| Compound | Method | Mean atomic volume [Å³/atom] | lab value |
|---|---|---|---|
| B1 indium arsenide | DFT-PBEsol | 22.6 | InAs (F-43m): volume = 27.79 Å³/atom (diffraction) |